First-principles data

## ordered Cd₀.₂₅Zn₀.₇₅S₀.₇₅Se₀.₂₅ (P3m1), +4.5% biaxial strain in the (0001) plane
PET-OMat-S (machine-learned potential) results
V/N: 23.9 Å^3/atom

## Sn₃Zr₃N₈ (R3̄m)
PET-OMat-S (machine-learned potential) results
G_VRH: 83.33 GPa
polycrystalline Young's modulus (Hill): 215.2 GPa
C11: 292.7 GPa
C12: 121.4 GPa
C13: 104.0 GPa
C33: 302.0 GPa

## Fe4CoPtNi2 (P4mm)
DFT (PBE) results
a-axis lattice constant: 3.015 Å
cell parameter along the c axis: 10.74 Å
crystal density: 10.12 g/cm^3
average nearest-neighbour interatomic distance: 2.490 Å

## LiCdC12 (P6/mmm)
GFN1-xTB (tight binding) results
bulk elastic modulus: 114 GPa

## TiZrSiN (R3m)
PET-OMat-S (machine-learned potential) results
C44: 30.74 GPa
Poisson's ratio from the Hill-averaged bulk and shear moduli: 0.376
longitudinal acoustic velocity (polycrystalline average): 6.286 km s⁻¹
polycrystalline transverse sound velocity: 2.804 km s⁻¹
Debye temperature from elastic constants: 389.1 K

## BiSnSbTe₄, 2D sheet, +3% uniaxial strain in its plane, at right angles to a shortest lattice vector
PET-OMat-S (machine-learned potential) results
strain energy Es: 3.558 meV/atom
in-plane uniaxial stress (+ tensile, − compressive): 1.577 N/m

## 2H-WS₂ (P6₃/mmc), -1.5% biaxial strain in the (0001) plane
GFN1-xTB (tight binding) results
remark: without LO-TO splitting
ω_max(Γ): 458 cm⁻¹
experimental value: unstrained WS2 (P63/mmc): highest zone-centre phonon 438.3 cm⁻¹ (powder, 300 K, infrared reflectance)

## BiCe₂O₂ (I4/mmm), +1.5% biaxial strain in the (100) plane
PET-OMat-S (machine-learned potential) results
strain energy Es: 3.866 meV/atom
average in-plane normal stress (+ tensile, − compressive): 1.796 GPa

## LiCu3O2 (R-3m)
DFT (PBEsol) results
calculated minimum direct band gap: 1.262 eV

## B2 RhY (Pm3̄m)
optB88-vdW results
V/N: 20.0 Å^3/atom
experimental value: volume 19.77 Å³/atom (diffraction)

## Sn₄Pt₃PdTi₄ (P4̄3m)
SCAN results
electron band mass: 1.44 mₑ

## Ta₄HfC₅ (Immm)
DFT (PBEsol) results
remark: doubtful: it includes the strain energy of another functional's geometry
ΔHf: -0.76 eV atom⁻¹

## 4H-Cu (P63/mmc)
PBE+D3(BJ) results
calculated band gap: 0.00 eV
experimental value: Cu (Fm-3m): band gap 0 eV (a metal, no gap)

## NiCoGeSi (Pmn2₁)
SevenNet-l3i5 (machine-learned potential) results
ΔHf: -0.40 eV atom⁻¹

## Bi₂Te₃ (R3̄m)
optB86b-vdW results
remark: doubtful: the gap is so narrow that the bands may be inverted
electron band mass: 0.08 mₑ
experimental value: electron mass 0.58 m_e (tetradymite, density-of-states)

## AlTaC2 (P3m1)
DFT (PBEsol) results
DOS within ~0.4 eV of EF: 0.109 states/eV per atom

## ordered In₀.₅Al₀.₅P₀.₅As₀.₅ (R3m), +1% biaxial strain in the (0001) plane
HSE06@PBE results
calculated minimum direct band gap: 1.475 eV

## Mn₂NdSi₂ (I4/mmm), +1% uniaxial strain along [001]
DFT (PBEsol) results
net spin moment: 1.31 Bohr magnetons per atom
experimental value: unstrained Mn2NdSi2 (ThCr2Si2 type, I4/mmm): saturation moment per atom 1.03 μB (powder, 4.2 K, at 20 kOe, Faraday method)

## Cd₄CuP₃ (P6̄m2), at 1 GPa
DFT (PBE) results
DOS within ~0.2 eV of EF: 0.315 states/eV per atom

## rock-salt CaS (Fm-3m)
revPBE+D3(BJ) results
mean high-frequency relative permittivity: 5.052
polarization-averaged long-wavelength refractive index: 2.248
birefringence (ne − no): 0.000

## Cu2InAlO4 (P-3m1)
WC results
remark: doubtful
mh* (harmonic average over directions): 3.443 mₑ

## Ti₂PbSrO₆ (P4/mmm), -1% biaxial strain in the (001) plane
DFT-LDA results
remark: doubtful
electron band mass: 0.59 mₑ

## MoSSe (P6̄m2)
GFN1-xTB (tight binding) results
remark: doubtful: it relaxed to a cell whose proportions differ from the given one's by over 8%
V/N: 19.0 Å^3/atom

## emplectite BiCuS₂, +1.5% uniaxial strain along [100]
DFT (PBE) results
a-axis lattice constant: 6.389 Å
b: 3.953 Å
cell parameter along the c axis: 14.38 Å
crystal density: 6.158 g/cm^3
average nearest-neighbour interatomic distance: 2.395 Å
shortest Bi–neighbor distance in the first coordination shell: 2.609 Å
experimental value: BiCuS2 (Pnma): a = 6.141, b = 3.919, c = 14.524 Å (diffraction, on the paper's own axes); unstrained BiCuS2 (emplectite, Pnma): density 6.38 g/cm³ (298 K)